Computed values

MACE-MPA-0 (machine-learned potential) gives RuIr₂Ni (space group P3m1, #156) a volume of 14 Å³ per atom.

GGA-PBEsol gives LaAlH₆ (space group R-3m, #166) (biaxially strained by +1% in the (0001) plane) an ε⊥ (normal to the (0001) plane) of -0.135 %.

GGA-PBE predicts that Mn₂CoNi (space group Pmmm, #47) has a net magnetic moment μ of 0.0 μB per atom.

GGA-PBEsol predicts that ordered Mg₀.₅Zn₀.₅O (space group R3m, #160) ((0001) biaxial strain, ε∥ = +1.6%, ε⊥ = 0) (remark: without LO-TO splitting) has an ω_max(Γ) of 522 cm^-1.

GGA-PBEsol gives B₇N₆P (space group I-4m2, #119) ((001) biaxial strain, ε∥ = +2.25%, ε⊥ = 0) an E(ε) − E(0) of 14.24 meV/atom and an avg. in-plane stress (+ = tension) of 15.72 GPa.

GGA-PBEsol gives NbSi₃C₂Ge₂ (space group P3m1, #156) (at 15 gigapascals) a density of states within about 0.2 eV of the Fermi energy of 0.249 states/eV per atom.

MS2 predicts that a sheet of Mo4Se7S (+2% biaxial strain in its plane) has a hole effective mass (harmonic mean over directions) of 0.570 m₀.

PET-MAD-S 1.6 (machine-learned potential) predicts that ordered Cd₀.₅Zn₀.₅Se (space group P3m1, #156) has a volume of 26 Å³ per atom.

GGA-PBEsol gives CuAu-ordered Al₀.₅Ga₀.₅N ((001) biaxial strain, ε∥ = +2%, ε⊥ = 0) an E(ε) − E(0) of 11.34 meV/atom and an avg. in-plane stress (+ = tension) of 7.984 GPa.

PET-OMat-S (machine-learned potential) predicts that TaV₃O₈ (space group Cmmm, #65) has a GH of 103.2 GPa and a VRH Young's modulus of 267.8 GPa.

LDA predicts that Mo₆Cu₇ (space group R-3m, #166) has a ΔHf of 0.2 eV per atom.

LDA gives CdNiO2 (space group R-3m) (remark: doubtful) a density of states within about 0.2 eV of the Fermi energy of 0.196 states/eV per atom and a spin polarization near the Fermi level of 7.19 %.

GGA-PBE gives RuFe (space group Cmmm, #65) a net magnetic moment μ of 1.7 μB per atom.

LDA predicts that Li2PbNAs (space group P4/mmm) (+0.5% biaxial strain in the (001) plane) has a volume of 15 Å³ per atom.

GFN1-xTB (tight binding) gives ordered Si₀.₅Ge₀.₅ (space group Pmm2, #25) a bulk modulus of 76 GPa.

GGA-PBEsol gives Sr₂In₃As₃ (space group P4mm, #99) a density ρ of 6.048 g cm⁻³, an avg. NN distance rNN of 2.987 angstrom, an a-axis length of 4.497 angstrom, a length of lattice vector c of 10.11 angstrom and a mean distance between the strontium site and the 12 closest atoms of 3.353 angstrom.

GGA-PBE predicts that SrAl2Si2 (space group P-3m1) has a density of states within about 0.2 eV of the Fermi energy of 0.130 states/eV per atom.

r²SCAN gives wurtzite InSb (space group P63mc) a volume of 35 Å³ per atom. When InSb (F-43m) is measured, the volume is 33.85 Å³/atom (diffraction).

GGA-PBEsol predicts that ZnAlC (space group F-43m, #216) (remark: doubtful: the cell is unstable against strain in DFT) has a C11 of 159.3 GPa, a C12 of 99.08 GPa and a C44 of -132.6 GPa.

GGA-PBEsol predicts that Sn₂GeSe₃ (space group P-3m1, #164) has a ΔHf of -0.4 eV per atom.

GGA-PBE gives Sc₅FeSb₃ (space group P6₃/mcm, #193) a calculated energy gap of 0.0 eV.

LDA predicts that zinc-blende Si₀.₅Sn₀.₅ has a volume of 27 Å³ per atom.

revPBE+D3 predicts that CuZn₂O₃ (space group P3m1, #156) has a maximum site-projected spin moment of 0.045 μB.

revPBE+D3(BJ) predicts that Cd3Hg2S4Se (space group R3m) has a lowest zone-center optical phonon frequency (negative if imaginary) of 14.92 cm^-1.